Simulation summary

Q: What does DFT (PBEsol) give for ordered Y2Mg3Si1.5Ge0.5 (space group P1)?
A: The density of electronic states g(E) within roughly 0.4 eV on either side of the Fermi level is 0.486 states/eV per atom and the alloy formation enthalpy from the C2/m parent compounds Y2Mg3Si2 and Y2Mg3Ge2 is 1.159 meV atom⁻¹.

Q: What does DFT (PBEsol) give for a S-on-Te substitution in zinc blende ZnTe (with 12.5% sulfur)?
A: The calculated largest energy gap near the Fermi level is 0.675 eV and the calculated E_LUMO − E_HOMO is 0.675 eV.
Measurements on undoped ZnTe (F-43m) find a band gap of 2.26 eV (298 K).

Q: What does DFT (PBEsol) give for a Cd-on-Ca substitution in CaMg2Au2 (space group I4/mmm) (1 out of 5)?
A: The substitution energy is 1.70 eV.

Task: estimate the hybrid DFT (HSE06) result for Au2Ag3Pd5Sn2 (space group Cm).
Answer: ΔEf -0.29 eV atom⁻¹

Q: What does r2SCAN+D3(BJ)-ATM+SOC give for a Si-on-Ga substitution in Y2IrGa3 (space group P63/mmc) (1 out of 18)?
A: The density of electronic states g(E) within roughly 0.4 eV on either side of the Fermi level is 0.517 states/eV per atom.

Q: What does DFT (r2SCAN) give for the CuIn2AsSe2(100) surface (space group I-4m2) (4.2 Å thick layer)?
A: The calculated minimum direct energy gap is 0.746 eV.

Task: estimate the BEEF-vdW result for a Zr-on-Ta substitution (site 3 of 3) in Ta5W3 (space group P4/mmm) (1 out of 20).
Answer: density of electronic states g(E) within roughly 0.4 eV on either side of the Fermi level 0.989 states/eV per atom

Q: What does hybrid DFT (HSE06) give for the (11-20) surface of Mo3Ru2Ni (space group P-6m2) (4.1 Å film)?
A: The work function φ is 4.01 eV.

Task: estimate the optPBE-vdW result for the TiNi2Ga(110) surface (space group P4/mmm) (6.4 Å thick layer) (remark: doubtful: it includes the strain energy of another functional's geometry).
Answer: γ_surf 1.32 J m⁻²

Task: estimate the DFT (r2SCAN) result for the Hf2ZnC(11-20) surface (space group R-3m) (8.1 Å thick layer).
Answer: average nearest-neighbor distance ⟨dNN⟩ 2.340 Å, slab thickness between the outermost nuclei 6.444 Å and smallest interatomic separation 2.120 Å

Q: What does DFT (PBEsol) give for the Sc2InN(001) surface (space group Cmcm) (9.0 Å thick layer)?
A: The work function φ is 3.44 eV.

Task: estimate the HISS result for Re substituting for W in TiNbWAl5 (space group P4/mmm) (1 in 4).
Answer: density of electronic states g(E) within roughly 0.4 eV on either side of the Fermi level 0.400 states/eV per atom

Task: estimate the DFT (PBEsol) result for BaSr3Ir2O8 (space group Amm2) (remark: doubtful: the cell and its end members may not have kept one structure).
Answer: alloy formation enthalpy from the I4/mmm parent compounds Ba2IrO4 and Sr2IrO4 4.426 meV atom⁻¹

Q: What does LAK give for a Zn-on-B substitution (site 1 of 5) in magnesium heptaboride (MgB7) (space group Imma) (1 out of 28) (remark: doubtful: it includes the strain energy of another functional's geometry)?
A: The substitution energy is 4.18 eV.

Q: What does BLYP give for Co2PdNi (space group I-4m2)?
A: The density of electronic states g(E) within roughly 0.2 eV on either side of the Fermi level is 1.106 states/eV per atom, the ⟨vF⟩ is 2.880 10⁵ m/s, the spin polarisation in the vicinity of the Fermi level is -74.97 % and the maximum site-projected spin moment is 1.772 μ_B.

Task: estimate the DFT (r2SCAN) result for a (001) film of WAl (about 12 Å thick ({100} on the underlying cubic axes), with Pt for the outermost Al).
Answer: calculated Eg 0.00 eV

Q: What does r2SCAN+rVV10 give for Hf3ZrCo4Ni4Zn4 (space group P-43m)?
A: The calculated Eg is 0.00 eV.

Task: estimate the hybrid DFT (HSE06) result for a neutral Na vacancy in CsNaMg2Sb2 (space group P4mm) (24-atom cell, from the pure elements) (remark: doubtful: it includes the strain energy of another functional's geometry).
Answer: energy of formation 1.54 eV

Q: What does DFT (LDA) give for the Ti2BN(100) surface (space group Cmcm) (7.8 Å thick layer)?
A: The work function φ is 3.81 eV.

Task: estimate the MS-B86bl result for SrCaAg (space group P-1).
Answer: density of electronic states g(E) within roughly 0.4 eV on either side of the Fermi level 0.782 states/eV per atom

Task: estimate the TASK result for a Ge-on-B substitution in SrB2PtO6 (space group R-3) (with 25% germanium).
Answer: M_tot per cell 0.998 μ_B and maximum site-projected spin moment 0.432 μ_B

Task: estimate the PET-MAD-S 1.6 (machine-learned potential) result for Pb4Si4Ge3C5 (space group Imm2).
Answer: bulk modulus 74 GPa

Task: estimate the DFT (r2SCAN) result for the (100) surface of Fe5B2 (space group Cmmm) (7.2 Å film).
Answer: average nearest-neighbor distance ⟨dNN⟩ 2.066 Å, slab thickness between the outermost nuclei 5.784 Å and smallest interatomic separation 1.757 Å

Task: estimate the hybrid DFT (HSE06) result for ordered Bi2S1.5Te1.5 (space group Cm).
Answer: calculated largest energy gap near the Fermi level 0.748 eV and calculated E_LUMO − E_HOMO 0.748 eV
In the lab, Bi2S1.5Te1.5 (alloy, R-3m) shows a band gap of 0.2 eV (ARPES at 10-80 K).